Simulation summary

Within DFT-LDA, a monoclinic Al2GeO7Si(010) slab [No. 8] (7.8 Å thick film) (remark: doubtful: it includes the strain energy of another functional's geometry) is found to have a surface formation energy of 1.91 J m-2. Within GGA-PBEsol, WMoSeTe2S [P3m1] (remark: doubtful: it includes the strain energy of another functional's geometry) is found to have an E_form of -0.39 eV atom⁻¹. An atomically thin sheet of monoclinic Pt2S2Se4Sn [No. 5] (2 ML) was studied in DFT-LDA, where its E_vac − E_CBM equals 4.76 eV. Within GGA-PBE, an atomically thin sheet of hexagonal NbSe2 [No. 194] (2 ML) is found to have an E_vac − EF of 5.65 eV. Experimentally, NbSe2 (P63/mmc) has a work function of 5.9 eV. The (100) surface of MgPbO2 [P4/nmm] (8.0 Å film) was studied in GGA-PBEsol, where its mean distance to the closest neighbouring atom equals 2.108 Å, its vertical distance between the film's topmost and bottommost nuclei equals 5.958 Å and its shortest interatomic contact equals 1.983 Å. Within GGA-PBE, the (010) surface of PdSe2 [Pa-3] (12.5 Å film) is found to have an E_vac − EF of 4.93 eV. Experimentally, PdSe2 (puckered pentagonal layered, Pbca) has a work function of 4.88 eV (film, 20 layers, Kelvin probe force microscopy). Within PBE+D3, lonsdaleite (C) is found to have a calculated widest gap in the density of states around EF of 3.276 eV and a calculated occupied-unoccupied gap of 3.276 eV. Measurements on C (diamond, Fd-3m) find a band gap of 5.45 eV (298 K). Te_As in hexagonal As2Se3V3 [No. 189] (site fraction 1/6) was studied in GGA-PBEsol (remark: not the ground state), where its energy of substitution equals 0.25 eV. The (11-20) surface of Si2CGe [R3m] (3.5 Å film) was studied in MACE-MPA-0 (machine-learned potential), where its surface formation energy equals 0.84 J m-2. Within PBE0, trigonal GaIn3Te4 [No. 156] is found to have a calculated widest gap in the density of states around EF of 1.457 eV and a calculated occupied-unoccupied gap of 1.457 eV. Vac_O^{×} (next to 1 Ge, 1 Si and 1 Sn) in orthorhombic GeO8SiSn2 [No. 71] (24-atom simulation cell) was studied in GGA-PBE, where its average outward breathing displacement of the defect's nearest neighbours equals -0.182 Å and its maximum host-atom displacement Δr_max equals 0.725 Å. An atomically thin sheet of monoclinic Bi2Sb2SeTe5 [No. 6] (2 ML) was studied in DFT-LDA, where its ionisation energy equals 5.17 eV. Within PET-OMat-S (machine-learned potential), orthorhombic O5Ta2 [No. 65] is found to have a cell volume per atom of 14.1 Å^3/atom. In the lab, O5Ta2 (Pmmm) shows a volume of 12.73 Å³/atom (diffraction). Within r2SCAN+D3(BJ), a rock-salt NSc(001) slab [No. 225] (4.5 Å thick film) is found to have a surface formation energy of 1.64 J m-2. Vac_Nb^{×} in hexagonal C4NbTa3 [No. 187] (32-atom supercell, elemental reference states) was studied in r²SCAN, where its energy of formation equals 4.21 eV. a tetragonal As2CaPd2(100) slab [No. 139] (4.3 Å thick film) was studied in r²SCAN, where its calculated band gap equals 0.00 eV. Measurements on bulk As2CaPd2 (I4/mmm) find a band gap of 0 eV (a metal, no gap).